| compound | space group | method | result | experiment |
|---|---|---|---|---|
| tetragonal MnV2B2 | P4/mbm | r2SCAN | volume 9.2 Å³ per atom | - |
| orthorhombic GaAg3BaSe4 | I222 | r2SCAN | density 6.42 g/cm³; cohesive energy 3.45 eV/atom; states at Fermi level 0.008 per eV per atom | - |
| InGaSbAs | P3m1 | r2SCAN+rVV10 | density 5.56 g/cm³; energy above competing phases 138 meV/atom; cohesive energy 3.07 eV/atom; states at Fermi level 0.09 per eV per atom | - |
| trigonal Fe2CrV3 | P-3m1 | r2SCAN | largest atomic moment 2.48 μB; magnetisation 0.20 T; size of the spin polarisation at Fermi level 9 % | - |
| tetragonal Cu5Ir3 | P4/nmm | r2SCAN | magnetic moment 0.00 μB per atom | - |
| trigonal RhC2O5 | P3 | r2SCAN+rVV10 | formation energy -1.18 eV per atom | - |
| MgZn3S4 | C2 | HSE06 | calculated band gap 3.06 eV | Zn0.75Mg0.25S (alloy, P63mc): band gap = 3.95 eV (film, 300 K, optical transmission) |
| tetragonal Nb2HfO7 | I4mm | r2SCAN+rVV10 | volume 12.8 Å³ per atom | - |
| tetragonal Ag2BaO2 | I41/amd | r2SCAN | bulk modulus 67 GPa | - |
| Pa2Sn4O9 | C2/m | HSE06 | calculated band gap 1.78 eV | - |
| Bi2CoO5 | Cmc21 | r2SCAN+U+rVV10 | calculated least direct gap 1.15 eV | - |
| Cs4CuGaTe4 | P-1 | r2SCAN+rVV10 | bulk modulus 12 GPa | - |
| infinite-layer FeSrO2 | - | r2SCAN+U | magnetic moment 0.00 μB per atom | - |
| monoclinic Au5NiCaAs3 | Pm | r2SCAN | volume 18.6 Å³ per atom | - |
| rhombohedral Ni2Ba2O5 | R-3m | r2SCAN+U | largest atomic moment 1.73 μB; magnetisation 0.00 T; lead of parallel spins over the best other order -334 meV per magnetic atom | - |
| cubic AlNi2Ti3 | Fd-3m | r2SCAN | density 5.59 g/cm³; energy above competing phases 7 meV/atom; cohesive energy 4.93 eV/atom; states at Fermi level 0.77 per eV per atom | - |